First-principles data

According to PET-OMat-S (machine-learned potential), trigonal CaMn3Te4 (P-3m1, no. 164) (remark: not the ground state) has a second-order elastic constant C44 of 22.24 GPa.
At the PET-OMAD-S (machine-learned potential) level, trigonal SnSi7C8 (P3m1, no. 156) shows a second-order elastic constant C44 of 113.9 GPa, a Poisson's ratio (Hill) of 0.202, a Vickers hardness (empirical model) of 22.40 GPa, a longitudinal acoustic velocity (polycrystalline average) of 10.12 km s⁻¹, a polycrystalline shear wave velocity of 6.183 km s⁻¹ and a Debye temperature from elastic wave velocities of 913.9 K.
According to PET-OMat-S (machine-learned potential), rhombohedral In4Ga3As7 (R3m, no. 160) has a second-order elastic constant C44 of 24.85 GPa, a Poisson's ratio (Hill) of 0.269, a Vickers hardness (empirical model) of 4.234 GPa, a longitudinal acoustic velocity (polycrystalline average) of 4.130 km s⁻¹, a polycrystalline shear wave velocity of 2.321 km s⁻¹ and a Debye temperature from elastic wave velocities of 255.7 K.
According to PET-OMat-S+D3(BJ) (machine-learned potential), trigonal Hg3SeTe2 (P3m1, no. 156) has a second-order elastic constant C44 of 10.69 GPa, a Poisson's ratio (Hill) of 0.362, a longitudinal acoustic velocity (polycrystalline average) of 2.712 km s⁻¹, a polycrystalline shear wave velocity of 1.263 km s⁻¹ and a Debye temperature from elastic wave velocities of 131.6 K.
At the GFN1-xTB (tight binding) level, trigonal Al3PAs2 (P3m1, no. 156) shows a second-order elastic constant C44 of 26.40 GPa.
At the MACE-MPA-0 (machine-learned potential) level, trigonal Sn2Ge7C3 (P3m1, no. 156) shows a second-order elastic constant C44 of 11.32 GPa, a Poisson's ratio (Hill) of 0.368, a longitudinal acoustic velocity (polycrystalline average) of 3.672 km s⁻¹, a polycrystalline shear wave velocity of 1.677 km s⁻¹ and a Debye temperature from elastic wave velocities of 209.9 K.
According to PET-OMat-S (machine-learned potential), rhombohedral NbSi3CGe3 (R3m, no. 160) has a second-order elastic constant C44 of 22.59 GPa, a Poisson's ratio (Hill) of 0.393, a longitudinal acoustic velocity (polycrystalline average) of 4.793 km s⁻¹, a polycrystalline shear wave velocity of 2.016 km s⁻¹ and a Debye temperature from elastic wave velocities of 255.8 K.
According to optB86b-vdW, cubic ZrGe (Fm-3m, no. 225) has a second-order elastic constant C44 of 23.62 GPa, a Poisson's ratio (Hill) of 0.314, a longitudinal acoustic velocity (polycrystalline average) of 5.188 km s⁻¹, a polycrystalline shear wave velocity of 2.703 km s⁻¹ and a Debye temperature from elastic wave velocities of 329.7 K.
According to r²SCAN, Pt (Fm-3m) has a second-order elastic constant C44 of 62.86 GPa, a Poisson's ratio (Hill) of 0.406, a longitudinal acoustic velocity (polycrystalline average) of 4.049 km s⁻¹, a polycrystalline shear wave velocity of 1.608 km s⁻¹ and a Debye temperature from elastic wave velocities of 218.4 K. When it is measured, the C44 is 76.5 GPa (fcc), the Poisson's ratio is 0.39 (298 K), the longitudinal speed of sound is 3.96 km/s (polycrystal, 293 K), the transverse speed of sound is 1730 m/s (293 K) and the Debye temperature is 225 K (average value).
According to GFN1-xTB (tight binding), tetragonal SnGeSi14 (P-4m2, no. 115) has a second-order elastic constant C44 of 51.21 GPa.
According to MACE-MPA-0 (machine-learned potential), tetragonal MnCoNi6 (P4/mmm, no. 123) has a second-order elastic constant C44 of 127.8 GPa.
At the MACE-MPA-0+D3(BJ) (machine-learned potential) level, trigonal LaYSc2O6 (P-3m1, no. 164) shows a second-order elastic constant C44 of 79.94 GPa, a Poisson's ratio (Hill) of 0.314, a longitudinal acoustic velocity (polycrystalline average) of 6.899 km s⁻¹, a polycrystalline shear wave velocity of 3.592 km s⁻¹ and a Debye temperature from elastic wave velocities of 493.4 K.